[DFT (r2SCAN)] DyNi2Ga (space group Pnma): average volume per atom = 15.7 A^3/atom
[Slack's formula on r²SCAN's elastic constants] calcium hafnium oxide Ca4HfO6 (space group R-3c): lattice thermal conductivity at 300 K from the Slack model = 3.1 W/(m K)
[DFT (r2SCAN)] magnesium cadmium zinc sulfide Mg2CdZnS4 (space group I-42m): lattice thermal conductivity along the a axis at 300 K from the Boltzmann transport equation with r2SCAN = 10.93 W/(m K), r2SCAN lattice thermal conductivity κL in the b direction at 300 K from the phonon Boltzmann equation = 10.93 W/(m K), lattice thermal conductivity along [001] at 300 K obtained by solving the BTE with r2SCAN force constants = 8.15 W/(m K), MFP below which phonons contribute 50% of κ_lat at 300 K (r²SCAN, BTE) = 135.1 nm, κL (avg., isotopically pure, 300 K, r2SCAN-BTE) = 10.29 W/(m K), 4-phonon to total scattering rate ratio for heat-carrying modes (phonon BTE, r2SCAN, 300 K) = 10.2 %
[DFT (r2SCAN)] calcium scandium oxide Ca5ScO6 (space group C2/m): mass density = 3.59 g cm⁻³, energy relative to competing phases = 47 meV atom⁻¹, E_coh per atom = 5.80 eV/atom, N(EF) = 0.18 per eV per atom
[G0W0 from r²SCAN (with r²SCAN's spin-orbit coupling added)] strontium gallium selenide SrGa4Se7 (space group Pmn2_1): calculated Eg^dir (G0W0+SOC) = 3.21 eV, calculated ΔEg (direct minus fundamental, SOC-corrected G0W0) = 0.00 eV
[hybrid DFT (HSE06)] zinc indium chromium sulfide Zn2InCr3S8 (space group R-3m): calculated lowest direct bandgap = 2.49 eV
[Boltzmann equation in r²SCAN] half-Heusler ZrCoBi: coherence fraction κC/(κP + κC) at 300 K from r2SCAN BTE calculations = 0.48 %, ratio of κL in the most conductive direction to that in the least conductive at 300 K (Boltzmann transport, r²SCAN) = 1.00, minimum principal component of κph(300 K) from the BTE at the r²SCAN level = 17.20 W/(m K), mean phonon Γ/ω (r2SCAN, 300 K) = 0.5 %, r2SCAN direction-averaged lattice thermal conductivity κL at 300 K = 17.2 W/(m K); vs expt.: thermal conductivity 9 W/(m K) (polycrystal, 295 K, less the electrons' part)
[G0W0 with spin-orbit coupling] NbBO4 (space group I4_1/amd): calculated energy gap = 4.35 eV
[r²SCAN+rVV10] zinc indium tin phosphide ZnIn2SnP4 (space group I-42m), (211) surface: specific surface energy = 0.96 J m-2
[DFT (r2SCAN)] GdBN2 (space group R-3c): G = 78 GPa, Young's modulus E = 203 GPa
[r²SCAN with the coupling to phonons] Sc4NiGe8 (space group Pmm2): linear specific heat coefficient γel (r2SCAN, incl. any SOC correction) = 11.30 mJ/(mol K²)
[DFT (r2SCAN)] bismuth magnesium manganese oxide Bi2MgMnO6 (space group P2_1/c): formation enthalpy = -1.85 eV/atom
[DFT (r2SCAN)] intermetallic Y3Cu2Al7 (10-11) (space group R-3m): specific surface energy = 1.42 J m-2
[Boltzmann transport with scattering in proportion to the density of states (r²SCAN's bands fitted to HSE06's, with spin-orbit coupling)] stannite Cu2CdSiTe4 (space group I-42m), temperature: 600, bands: hse06, doping: 19: thermopower at n = 10¹⁹ cm⁻³ and T = 600 K with a scattering rate proportional to the density of states = -225 uV/K, p-type Seebeck coefficient S (10¹⁹ cm⁻³, 600 K, DOS-proportional scattering) = 280 uV/K
[DFT (r2SCAN)] La2Pd6H (space group Fm-3m): average volume per atom = 16.7 A^3/atom
[DFT (r2SCAN)] indium tin sulfide InSn2S4 (space group Cmmm): mass density = 4.71 g cm⁻³, energy relative to competing phases = 58 meV atom⁻¹, E_coh per atom = 3.49 eV/atom, N(EF) = 0.26 per eV per atom